Task: estimate the HSE06 result for CaGe4O9 in C2.
Answer: calculated band gap 5.24 eV

Q: What does HSE06 give for ordered SnSe0.5S0.5 in Pmc2_1?
A: The calculated band gap is 0.89 eV.

Task: estimate the HSE06 result for CdIn2GeN4 in I-42m.
Answer: calculated band gap 1.18 eV

Q: What does HSE06 give for Ca2AlPN4 in P2_1/m?
A: The calculated band gap is 2.97 eV.

Task: estimate the DD-r2SCANH result for corundum (Al2O3).
Answer: calculated band gap 10.17 eV
Experimentally, Al2O3 (R-3c) has a band gap of 8.8 eV.

Q: What does HSE06 give for Cd2Mn3O8 in C2/m?
A: The calculated band gap is 3.15 eV.

Q: What does HSE06 give for Ag2CdSnTe4 in I-4?
A: The calculated band gap is 0.75 eV.

Task: estimate the HSE06 result for perovskite LuGaO3 in Pnma.
Answer: calculated band gap 5.74 eV

Q: What does DD-r2SCANH with spin-orbit coupling give for AgIn3P2Se2 in P-4m2?
A: The calculated band gap is 0.95 eV.

Task: estimate the r2SCAN result for Ca5Pd6Ge6 in Im-3m.
Answer: calculated band gap 0.00 eV

Q: What does PBE0 give for Ca3Al2O6 in R3?
A: The calculated band gap is 5.87 eV.

Q: What does HSE06 give for Li4Sn3O8 in R-3m?
A: The calculated band gap is 4.49 eV.

Task: estimate the HSE06 result for IrSb2 in P2_1/c.
Answer: calculated band gap 0.76 eV
In the lab, it shows a band gap of 0.98 eV (polycrystal, from high-temperature transport measurements).

Q: What does DD-r2SCANH with spin-orbit coupling give for pyrite-type ZnSe2?
A: The calculated band gap is 1.68 eV.

Q: What does HSE06 give for Hg2GeSe4 in I-4?
A: The calculated band gap is 1.25 eV.
Measurements on it find an optical gap of 1.17 eV (at an unstated temperature, by diffuse reflectance).

Task: estimate the HSE06 result for SrCaFeTaO6 in P2_1.
Answer: calculated band gap 3.67 eV

Q: What does HSE06 give for LaTiNbO6 in P3?
A: The calculated band gap is 5.20 eV.

Q: What does HSE06 give for HfTi2O6 in C2/m?
A: The calculated band gap is 4.70 eV.

Task: estimate the r2SCAN result for LaSnO in P4/nmm.
Answer: calculated band gap 0.00 eV

Q: What does r2SCAN give for BaSn2P2 in P4_2mc?
A: The calculated band gap is 1.15 eV.

Q: What does an optimally tuned hybrid with spin-orbit coupling give for Cu2MgSiTeSe3 in Cm?
A: The calculated band gap is 1.96 eV.

Q: What does DD-r2SCANH with spin-orbit coupling give for TlNbB2O6 in Pna2_1?
A: The calculated band gap is 5.83 eV.

Task: estimate the r2SCAN result for Ca3NbO6 in Cmc2_1.
Answer: calculated band gap 1.19 eV

Task: estimate the r2SCAN result for Pd3C in R-3c.
Answer: calculated band gap 0.00 eV

Task: estimate the r2SCAN0 result for Ruddlesden–Popper Ba3Zr2O7.
Answer: calculated band gap 5.88 eV

Q: What does r2SCAN give for Sc4As3S in Pm-3m?
A: The calculated band gap is 0.00 eV.

Q: What does HSE06 give for Mg2ZnBN3 in P6_3/mmc?
A: The calculated band gap is 2.10 eV.

Task: estimate the r2SCANh result for Er2Be2GeO7 in P-42_1m (remark: 4f levels left out).
Answer: calculated band gap 6.18 eV

Q: What does r2SCAN give for Ti3N in R-3c?
A: The calculated band gap is 0.00 eV.

Q: What does HSE06 give for GdMnO3 in Pnma?
A: The calculated band gap is 1.80 eV.
Experimentally, it has a band gap of 1.2 eV (UV-visible absorption).

Q: What does DD-r2SCANH with spin-orbit coupling give for La2ZnO4 in Cmce?
A: The calculated band gap is 3.78 eV.

Task: estimate the HSE06 result for Cu2ZnSnTe3Se in Cm.
Answer: calculated band gap 0.39 eV